DFT results

formula & symmetry & case & theory & remark & result & experiment \\
\hline
as-grown Ge:Ga (Ga concentration 10^20.55 cm⁻³, growth at 900 °C) & - & - & VASP (PBEsol with hybrid band edges) & - & log₁₀(p/cm⁻³) 20.55 & - \\
KNaSiO$_3$ & P2$_1$ & - & HSE06 & - & calculated smallest direct gap 5.93 eV & - \\
La$_3$SnC & Pm$\bar{3}$m & - & r2SCAN+rVV10 & - & average volume per atom 28.1 Å³/atom & - \\
BaNi$_2$Si$_2$ & I4/mmm & - & r2SCAN+rVV10 & - & average volume per atom 19.2 Å³/atom & BaNi2Si2 (Cmcm): volume = 19.70 Å³/atom (diffraction) \\
tetragonal WB & - & - & r²SCAN & - & formation energy -0.38 eV per atom & formation enthalpy = -66.1 kJ/mol (tetragonal, 298 K) \\
NaBaThF$_7$ & P2$_1$/m & - & r²SCAN & - & average volume per atom 15.2 Å³/atom & - \\
ScIrAs & P-62m & - & PBE & - & calculated E$_g$ 0.00 eV & - \\
CN on the C face of 3C-SiC(111) at +1% strain & - & - & VASP (PBE) & - & grafting energy E$_{graft}$ 0.951 eV per site; IP 11.1 eV; surface electron affinity 9.77 eV & - \\
anti-CdCl2-type Y$_2$C & - & (0001) facet & r2SCAN+rVV10 & - & work function φ 4.00 eV & Y2C (R-3m): work function = 2.9 eV (polycrystal, photoelectron spectroscopy) \\
KMg2InCl6 & P4/mmm & - & DD-RSH-CAM with spin-orbit coupling & - & calculated lowest direct band-to-band transition energy minus band gap in DD-RSH-CAM 0.00 eV & - \\
Na$_3$ScBr$_6$ & P$\bar{3}$1c & - & HSE06 & - & calculated smallest direct gap 4.87 eV; ρ$_{calc}$ 3.20 g/cc; formation energy ΔE$_{cp}$ relative to the most competing phases 0 meV/atom & - \\
Mg(IO$_3$)$_2$ & P2$_1$ & - & r2SCAN+rVV10 & - & self-trapping energy E$_{ST}$ of a hole 0.48 eV; STH level depth 1.22 eV & - \\
HgSnF$_6$ & R$\bar{3}$ & (01$\bar{1}$2) facet & rev-vdW-DF2 & - & surface energy σ 0.31 J m-2 & - \\
Ca$_3$AsN & Im$\bar{3}$ & - & r²SCAN & - & ρ$_{calc}$ 3.26 g/cc; formation energy ΔE$_{cp}$ relative to the most competing phases -143 meV/atom; cohesive energy E$_c$ 4.08 eV per atom & - \\
BaAl$_4$ & I4/mmm & - & r²SCAN & - & ρ$_{calc}$ 3.45 g/cc; formation energy ΔE$_{cp}$ relative to the most competing phases -106 meV/atom; cohesive energy E$_c$ 3.56 eV per atom; DOS(E$_F$) 0.23 per eV per atom & density = 3.54 g/cm³ (X-ray density) \\
L12 Pt3Pb & Pm-3m & (110) surface & PBE & - & surface energy σ 1.00 J m-2 & - \\
TlBiBrCl$_5$ & C2/m & - & vdW-DF3-opt2 & - & average volume per atom 29.1 Å³/atom & - \\
Sr$_4$CdRe$_2$O$_{12}$ & R$\bar{3}$ & - & r²SCAN & - & formation energy -2.44 eV per atom & - \\
Cu$_2$O:N,Ag ([N] = 10^15 cm⁻³, [Ag] = 10^20.7 cm⁻³) grown at 1100 °C with anion share 0 & - & - & our DFT code (r2SCAN) & - & log₁₀(p/cm⁻³) 20.53; acceptor depth 0.160 eV; base-10 logarithm of the compensating charge per cubic centimeter 17.32; chemical-potential supersaturation -0.00447 eV & - \\
B2 RhGa & Pm$\bar{3}$m & (211) facet & r²SCAN & - & surface energy σ 1.49 J m-2 & - \\
CuBe$_2$O$_2$F & P6$_3$/mmc & - & r²SCAN & - & ρ$_{calc}$ 4.37 g/cc; formation energy ΔE$_{cp}$ relative to the most competing phases 24 meV/atom; cohesive energy E$_c$ 5.48 eV per atom & - \\
CrB-type NiB & - & (130) facet, no spin & r²SCAN & - & work function φ 5.32 eV & - \\
RbCoS$_2$ & R$\bar{3}$m & - & r2SCAN+rVV10 & - & ρ$_{calc}$ 4.54 g/cc; formation energy ΔE$_{cp}$ relative to the most competing phases 70 meV/atom; cohesive energy E$_c$ 3.77 eV per atom & - \\
Cu$_2$HfCl$_6$ & P$\bar{3}$ & - & rev-vdW-DF2 & - & average volume per atom 22.9 Å³/atom & - \\
orthorhombic PbHfO$_3$ & Pbam & - & HSE06 & - & calculated smallest direct gap 3.82 eV & band gap = 3.4 eV (perovskite, optical measurement) \\
B-doped diamond (C) with a dopant concentration of 10^18.82 cm⁻³, annealed at 700 °C after growth at 1700 °C and a hydrogen pressure of 10^−1 bar & - & - & our DFT code (r2SCAN) & hydrogen from H2 or its compound with the anion, whichever gives it the lower chemical potential; in holes, at the solubility limit & log₁₀ of the upper limit on doping in cm⁻³ 20.28 & - \\
ZnSnF$_6$ & Pn$\bar{3}$ & - & HSE06 & - & average volume per atom 15.0 Å³/atom & ZnSnF6 (R-3): volume = 13.55 Å³/atom (diffraction) \\
TaMo & Pm-3m & - & r2SCAN+rVV10 & - & ρ$_{calc}$ 13.95 g/cc; cohesive energy E$_c$ 7.37 eV per atom; DOS(E$_F$) 0.56 per eV per atom & - \\
Er$_2$NiSn$_6$ & Amm2 & - & r²SCAN & - & formation energy -0.43 eV per atom & - \\
Pd$_9$P & Cm & - & r²SCAN & - & ρ$_{calc}$ 10.64 g/cc; formation energy ΔE$_{cp}$ relative to the most competing phases 45 meV/atom; cohesive energy E$_c$ 4.22 eV per atom; DOS(E$_F$) 0.65 per eV per atom & - \\
PdHgCd2 & Fm-3m & - & r²SCAN & - & average volume per atom 18.9 Å³/atom & - \\
BeCN$_2$ & Pnma & - & r2SCAN+rVV10 & - & average volume per atom 7.7 Å³/atom & - \\